Computed values

crystal, space group, system, functional, remark, result, expt.
silver, -, "substitutional Ba dopant, 3.7% Ba", DFT (PBEsol), "doubtful: the k-mesh, or the interpolation on it, may be too coarse", N(E) within ~0.4 eV of E_F 0.288 states/eV per atom, -
VGeO4, "Cmmm, orthorhombic", -, DFT (PBE), -, N(E) within ~0.2 eV of E_F 0.454 states/eV per atom; degree of spin polarisation around E_F 94.75 %; largest on-site spin moment 0.963 μ_B, -
Mg2OsH6, "Fm-3m, cubic", "Mg-site Sc, 1 in 16", mBJ, -, net spin magnetization integrated over the cell 1 μ_B; largest on-site spin moment 0.333 μ_B, -
Sc3In2GaN6, P3m1, -, PBEsol0, doubtful: it includes the strain energy of another functional's geometry, ΔE_mix vs. P3m1 ScInN2 and P3m1 ScGaN2 15.72 meV/atom, -
rutile tin dioxide(100) surface, "P42/mnm, tetragonal", 4.8 Å film, r2SCAN meta-GGA, doubtful: it includes the strain energy of another functional's geometry, γ_surf 1.5 J/m^2, -
Hf2ZrS2Se2Te2, C2, -, rVV10, -, enthalpy of formation -1.2 eV atom⁻¹, -
ordered Mg0.6Zn0.4O, "C2/m, monoclinic", -, SevenNet-0 (machine-learned potential), -, G_VRH 76.68 GPa; Hill-averaged Young's modulus 197.3 GPa; polycrystalline Poisson's ratio ν (Hill average) 0.287; aggregate compressional wave velocity V_P 7.324 km/s; transverse acoustic velocity v_T in polycrystalline form 4.004 km/s; Debye temperature from elastic constants 620.1 K, -
Sr2N, R-3m, "(11-20) surface, 9.5 Å film", DFT (PBE), doubtful: it includes the strain energy of another functional's geometry, γ_surf 0.6 J/m^2, -
NaSnP, P63mc, "neutral P-on-Sn antisite, 24-atom cell", DFT (PBEsol), doubtful, net spin magnetization integrated over the cell 0.200 μ_B; largest on-site spin moment 0.037 μ_B, -
CaBr2, -, "(001) film, about 11 Å thick, with Sn for the outermost Ca", DFT (PBE), -, average distance from each atom to its closest neighbor 2.842 Å; thickness excluding van der Waals radii 8.677 Å; distance from a substituted site to the nearest host atom in the film 2.804 Å, -
MoAl12(001) surface, "Im-3, cubic", 11.3 Å film, rev-vdW-DF2, doubtful: it includes the strain energy of another functional's geometry, γ_surf 1.4 J/m^2, -
CuAgI2, "P-4m2, tetragonal", -, GFN1-xTB (tight binding), -, average volume per atom 33 Å^3/atom, -
AlFeCo2, "P4/mmm, tetragonal", "Fe-site Mo, 25% Mo", DFT-LDA, -, N(E) within ~0.4 eV of E_F 0.852 states/eV per atom; degree of spin polarisation around E_F -20.78 %; net spin magnetization integrated over the cell 15.24 μ_B; largest on-site spin moment 2.576 μ_B, -
6H-zinc sulfide(10-10) surface, -, 10.8 Å film, revPBE+D3, -, valence band maximum below the vacuum level 4.7 eV, ZnS (phase not stated): ionisation energy = 7.5 eV
L12 TiPd3, Pm-3m, "(111) surface, 6.7 Å film", DFT (PBE), -, N(E) within ~0.2 eV of E_F 0.469 states/eV per atom, -
Ti2SiO6, C2, -, DFT (PBEsol), -, maximum phonon frequency at Γ (simulation cell) 1049 1/cm; ΔE_mix vs. P3221 SiO2 and P3221 TiO2 4.522 meV/atom, -
anatase hafnium oxide(110) surface, "I41/amd, tetragonal", 5.7 Å film, DFT (PBE), -, γ_surf 1.5 J/m^2, -
HgZnSeTe, "P3m1, trigonal", -, DFT (PBEsol), -, lowest zone-center optical phonon frequency (negative if imaginary) 28.20 1/cm, -
ordered TiGe0.5Si1.5, "P2/c, monoclinic", -, SevenNet-l3i5 (machine-learned potential), -, enthalpy of formation -0.5 eV atom⁻¹, -
In5Sb4Bi, Imm2, -, SevenNet-0 (machine-learned potential), -, G_VRH 11.99 GPa; Hill-averaged Young's modulus 32.36 GPa; polycrystalline Poisson's ratio ν (Hill average) 0.349, -
CoNiAs2, P-3m1, "(11-20) surface, 5.4 Å film", DFT (PBE), -, γ_surf 1.1 J/m^2, -
tantalum monoboride(001) surface, "Fm-3m, cubic", 18.4 Å film, DFT (PBE), -, γ_surf 2.2 J/m^2, -
HfTiSi2C4, P3m1, -, MACE-MPA-0+D3(BJ) (machine-learned potential), without LO-TO splitting, highest Γ-point phonon frequency 705 1/cm, -
ZnSnSb2, I-42d, "(110) surface, 4.4 Å film", HSE06 hybrid DFT, -, calculated band gap 1.0 eV, bulk ZnSnSb2 (I-42d): band gap = 0.4 eV